DFT results

4Hc-TaSe₂ (P6₃mc), (0001) biaxial strain, ε = +0.5% by r²SCAN+D3(BJ) => a-axis lattice constant 3.467 Å, unit-cell parameter c 25.64 Å, ρ 8.432 g/cm^3, average nearest-neighbor distance 2.597 Å, minimum first-shell distance around Ta 2.595 Å, maximum first-shell Ta–neighbour separation r_max 2.600 Å [measured: unstrained TaSe2 (4Hc, P63mc): a = 3.434 Å; unstrained TaSe2 (α): density = 8.6 g/cm³]
C5H5NS3 (P-1) by r²SCAN+D3(BJ) => volume per atom 12.8 Å³/atom
C₆H₂Cl₂O₄ (P2₁/c) by HSE06+D3 => volume per atom 12.7 Å³/atom [measured: volume = 12.31 Å³/atom (100 K, diffraction)]
SnB₂VO₆ (R-3) by HSE => theoretical energy band gap 1.82 eV
Sr₄SnS₅ (I4/m) by HSE => ΔEf -1.90 eV per atom
Mg4MnSTe4 (I-4) by LAK (remark: doubtful) => hole eff. mass (directional harmonic avg.) 0.657 m_e
B19 NbPt, under +1.5% shear between [001] and [100] by GGA-PBEsol => theoretical energy band gap 0.00 eV [measured: unstrained NbPt (phase not stated): band gap = 0 eV (a metal, no gap)]
paramelaconite (Cu₄O₃) by CHGNet 0.3.0 (machine-learned potential) => volume per atom 12.3 Å³/atom [measured: volume = 12.09 Å³/atom (diffraction)]
NiPt₅ (P4/mmm) by MACE-MPA-0 (machine-learned potential) => ΔEf -0.04 eV per atom
Ni₆AlGaSi₄ (P6/mmm) by HSE => bulk modulus B 173 GPa
ordered SnS₀.₅Se₁.₅ (C2/m), C2/m configuration, 46% heteroatomic pairs by r²SCAN+D3(BJ)-ATM => volume per atom 32.5 Å³/atom
CoCu₄Al₂ (R-3m) by EAM (force field) (remark: doubtful: it relaxed to a cell whose proportions differ from the given one's by over 8%) => stiffness matrix element C44 25.01 GPa, VRH Poisson's ratio 0.364, isotropic aggregate VP 4.328 km s⁻¹, transverse sound velocity vt of the polycrystalline aggregate 2.003 km s⁻¹, Debye temperature from elastic constants 285.0 K